DFT results

1. tetragonal MgNi₅Sn (P4/mmm), fixed MgPd₅Sn cell: HSEsol density of states within about 0.2 eV of the Fermi level 0.400 states/eV per atom, spin polarisation near the Fermi level -22.76 %, largest spin moment on one atom 0.926 μB
2. rhombohedral BaSrRhPb (R3m), fixed BaSrRhGe cell: PBEsol density of states within about 0.2 eV of the Fermi level 0.804 states/eV per atom, mean Fermi velocity 2.625 10⁵ m/s
3. tetragonal YHf₂Al₄ (I4/mmm), +1.6% isotropic strain within the (001) plane: PBEsol density of states within about 0.2 eV of the Fermi level 0.880 states/eV per atom, energy relative to the unstrained cell 6.132 meV/atom, mean in-plane stress, positive in tension 2.999 GPa
4. cubic FeIrNiGa (F-43m): HSE06 density of states within about 0.2 eV of the Fermi level 0.500 states/eV per atom, spin polarisation near the Fermi level -52.43 %, largest spin moment on one atom 3.632 μB
5. cubic Cd₃PbSe₄ (Pm-3m): MS1 density of states within about 0.2 eV of the Fermi level 0.136 states/eV per atom
6. Bi-I, shear strain of +0.75% between the [1-100] and [11-20] directions: HSE06 (remark: doubtful: the k-mesh, or the interpolation on it, may be too coarse) density of states within about 0.2 eV of the Fermi level 0.046 states/eV per atom
7. tetragonal ScTiRh₂ (P4/mmm): r²SCAN density of states within about 0.2 eV of the Fermi level 0.685 states/eV per atom, mean Fermi velocity 3.553 10⁵ m/s
8. cubic Fe₃Ge (Pm-3m), +1% strain applied along the [001] axis: WC density of states within about 0.2 eV of the Fermi level 0.769 states/eV per atom, mean Fermi velocity 2.339 10⁵ m/s, spin polarisation near the Fermi level -61.43 %, largest spin moment on one atom 2.131 μB; vs observed: unstrained Fe3Ge (Pm-3m): ordered moment = 2.2 μB (for Fe, by magnetisation measurements)
9. hexagonal TiCo₇ (P-6m2), -0.75% isotropic strain within the (0001) plane: v2-sregTM (remark: doubtful) density of states within about 0.2 eV of the Fermi level 1.008 states/eV per atom, spin polarisation near the Fermi level -60.99 %, largest spin moment on one atom 1.596 μB
10. tetragonal Mn₄CoPtNi₄ (P4/m): PBEsol (remark: not the ground state) density of states within about 0.2 eV of the Fermi level 1.014 states/eV per atom, spin polarisation near the Fermi level 33.41 %, largest spin moment on one atom 2.968 μB
11. tetragonal TiTaNiGa₅ (P4/mmm): HSE06 density of states within about 0.2 eV of the Fermi level 0.373 states/eV per atom, spin polarisation near the Fermi level -22.50 %, largest spin moment on one atom 1.050 μB
12. monoclinic Zr₂Ir₂Cu (C2/c), fixed Zr₂Co₂Cu cell: r2SCAN+rVV10 density of states within about 0.2 eV of the Fermi level 0.717 states/eV per atom
13. monoclinic RuPd₂NiSi₄ (Pm), +0.5% strain applied along the [010] axis: r2SCAN-L density of states within about 0.2 eV of the Fermi level 0.243 states/eV per atom
14. hexagonal YGe₂ (P6/mmm), fixed YSi₂ cell: PBEsol density of states within about 0.2 eV of the Fermi level 0.535 states/eV per atom, mean Fermi velocity 7.046 10⁵ m/s
15. Nb2MoRu4Ag (P4/mmm), -3% biaxial strain in the (001) plane, other dimensions held: optB88-vdW density of states within about 0.2 eV of the Fermi level 0.775 states/eV per atom
16. Ca2IrO4 (I4/mmm), on the lattice of Sr2IrO4: OFR2 density of states within about 0.2 eV of the Fermi level 0.562 states/eV per atom